Calculated properties

formula & symmetry & system & theory & remark & result & expt. \\
\hline
MnCO3 & R-3c & on the lattice of ZnCO3 & SCAN & - & maximum local spin moment 4.548 μ_B & unstrained MnCO3 (calcite, R-3c): ordered moment 5 μB (for Mn) \\
La2PdNiAl6 & P4mm & - & DFT-PBE & - & maximum local spin moment 0.000 μ_B & - \\
EuZn3Si3 & P63/mmc & - & PBE+U & - & maximum local spin moment 6.720 μ_B & - \\
orthorhombic Mn2 Nb1 O7 Sb1 & Ima2, #46 & - & DFT-r2SCAN & - & maximum local spin moment 4.530 μ_B & - \\
CuV2S4 & Fd-3m & at 3 GPa & HSEsol & - & maximum local spin moment 1.558 μ_B & - \\
BaCoNiF6 & Cc & - & DFT-r2SCAN & - & maximum local spin moment 2.770 μ_B & - \\
CdNi2O4 & I41/amd & - & DFT-r2SCAN & - & maximum local spin moment 0.930 μ_B & - \\
Ba2FeTaO6 & Fm-3m & - & DFT-PBEsol & - & maximum local spin moment 3.984 μ_B & - \\
MgCoTi2O6 & R3 & - & HSEsol & - & maximum local spin moment 2.701 μ_B & - \\
α-NaMnO2 & C2/m, #12 & - & DFT-PBE & not the ground state & maximum local spin moment 3.613 μ_B & ordered moment 2.92 μB (for Mn, neutron powder diffraction) \\
monoclinic Cu2CoCrO4 (copper cobalt chromium oxide) & C2/m, #12 & - & PBE+U & - & maximum local spin moment 2.970 μ_B & - \\
tetragonal Na2 O8 P2 V1 & P4bm, #100 & - & DFT-r2SCAN & - & maximum local spin moment 1.050 μ_B & - \\
orthorhombic Tl2FeCrF7 (thallium iron chromium fluoride) & Imma, #74 & - & PBE+U & - & maximum local spin moment 3.770 μ_B & - \\
Cu2SeSO8 & Amm2 & -3% biaxial strain in the (001) plane, other dimensions held & DFT-PBE & - & maximum local spin moment 0.788 μ_B & - \\
MnFePt2 & P4/mmm & on the lattice of MnFeNi2 & DFT-PBEsol & - & maximum local spin moment 2.011 μ_B & - \\
Ag2MnTiF8 & I-4 & - & DFT-r2SCAN & - & maximum local spin moment 4.570 μ_B & - \\
CrBr3 (chromium bromide) & - & 2D sheet, +0.5% biaxial strain in its plane & WC & - & maximum local spin moment 3.245 μ_B & - \\
tetragonal SrCeAlO4 (strontium cerium aluminum oxide) & I4mm, #107 & - & mBJ & - & maximum local spin moment 0.841 μ_B & - \\
rhombohedral ReNa2Cl6 (rhenium sodium chloride) & R-3, #148 & on the lattice of ReAg2Cl6 & optB86b-vdW & - & maximum local spin moment 2.344 μ_B & - \\
monoclinic Zr2Mo5CrN8 (zirconium molybdenum chromium nitride) & P2/m, #10 & +3.6% biaxial strain in the (001) plane, other dimensions held & DFT-PBEsol & doubtful & maximum local spin moment 1.782 μ_B; total energy per atom referenced to zero strain 50.99 meV/atom & - \\
rhombohedral ScBi2FeO6 (scandium bismuth iron oxide) & R3, #146 & -1.2% uniaxial strain along [0001] & DFT-PBEsol & - & maximum local spin moment 3.936 μ_B; total energy per atom referenced to zero strain 0.828 meV/atom; stress along the uniaxial loading direction (positive for tension) -1.407 GPa & - \\
monoclinic Bi2MnFeO6 (bismuth manganese iron oxide) & P21/c, #14 & - & PBE+U & - & maximum local spin moment 4.250 μ_B & - \\
monoclinic Br1 Cl1 Co1 H4 O2 & Cm, #8 & spins ferromagnetic & TPSS & - & maximum local spin moment 2.587 μ_B & - \\
rhombohedral MnSnO3 (manganese tin oxide) & R3c, #161 & -2% biaxial strain in the (0001) plane & DFT-PBEsol & doubtful: differences from other cells or methods may come from unequal k-meshes, smearings or other settings & maximum local spin moment 3.850 μ_B & - \\
tetragonal KFeF3 (potassium iron fluoride) & P4/mmm, #123 & at 1.5 GPa & DFT-HSE06 & - & maximum local spin moment 3.727 μ_B & KFeF3 (Pm-3m) at ambient pressure: ordered moment 4.42 μB (for Fe) \\
tetragonal BaFe2HfO6 (barium iron hafnium oxide) & P4/mmm, #123 & - & DFT-PBEsol & doubtful & maximum local spin moment 1.928 μ_B & - \\
rhombohedral MnS (manganese sulfide) & R-3m, #166 & +1.6% biaxial strain in the (0001) plane & RPBE & - & maximum local spin moment 4.054 μ_B & unstrained MnS (α, Fm-3m): ordered moment 5 μB (for Mn, 4.2 K) \\
monoclinic Ag2ZnV2F14 (silver zinc vanadium fluoride) & C2/m, #12 & - & PBE+U & - & maximum local spin moment 1.020 μ_B & - \\
α-FeF3 & - & +2.25% shear strain between [11-20] and [1-100] & DFT-PBEsol & - & maximum local spin moment 4.004 μ_B; total energy per atom referenced to zero strain 0.848 meV/atom; shear component of the stress tensor 0.934 GPa & unstrained FeF3 (rhombohedral, R-3c): ordered moment 4.45 μB (for Fe, neutron diffraction) \\
tetragonal CeCo2Ge2 (cerium cobalt germanide) & I4/mmm, #139 & - & DFT-PBEsol & - & maximum local spin moment 0.347 μ_B & - \\
1T-Li2MnO2 & - & - & revTPSS & - & maximum local spin moment 4.407 μ_B & - \\
tetragonal V5Ni4Si4 (vanadium nickel silicide) & I4/m, #87 & - & DFT-PBE & - & maximum local spin moment 0.000 μ_B & - \\